tetragonal ordered In0.5Ga0.5Bi (I-42d, No. 122), (110) facet, thickness t = 9.2 Å | HSE | ionization potential: 4.35 eV
Hf2Mn3Ga (P63/mmc) | r2SCAN+rVV10 (remark: doubtful: it includes the strain energy of another functional's geometry) | ΔHf: -0.20 eV per atom
tetragonal RbK2TeH (P4/mmm, No. 123), arsenic-on-tellurium substitution, 1 in every 8 substituted | HSE | calculated maximum bandgap in the neighbourhood of the Fermi energy: 1.488 eV | calculated electronic gap between occupied and empty levels: 1.196 eV | total magnetic moment per cell: 1 Bohr magnetons | largest single-site spin moment (m_max): 0.329 Bohr magnetons
orthorhombic Sr3SiO (Pnma, No. 62) | HSE | calculated Eg: 0.78 eV [expt.: band gap = 0.84 eV (powder, diffuse reflectance)]
monoclinic ordered Ga0.2Al0.8P0.2As0.8 (Cm, No. 8), (010) facet, thickness t = 6.0 Å | HSE | ionization potential: 5.79 eV
tetragonal PtRh2S4 (I41/amd, No. 141) | r²SCAN | DOS within ~0.4 eV of EF: 0.516 states/eV per atom
tetragonal BaIr8P4 (I4/m, No. 87), (110) facet, thickness t = 14.6 Å | HSE | calculated Eg: 0.00 eV
cubic Li3Tl (Fm-3m, No. 225), tin-on-thallium substitution, 1 in every 8 substituted | HSE | DOS within ~0.4 eV of EF: 0.335 states/eV per atom
tetragonal Zr3GeO8 (I-42m, No. 121), titanium-on-zirconium substitution (4-fold site), 1 in every 6 substituted | HSE | calculated maximum bandgap in the neighbourhood of the Fermi energy: 4.883 eV | calculated electronic gap between occupied and empty levels: 4.883 eV
Zr2AuAl3 (R-3m), neutral Al vacancy, 48-atom cell | r²SCAN | DOS within ~0.4 eV of EF: 0.713 states/eV per atom
TaNbVW (F-43m) | PET-OMat-S (machine-learned potential) | lowest q = 0 optical phonon frequency ν_opt (minus sign if imaginary): 150.7 1/cm
La2SbSe, (11-20)-oriented slab, parent-cubic {110} orientation, thickness of about 9 Å, with replacement of the outermost lanthanum by cerium | GGA-PBEsol | work function Φ: 3.22 eV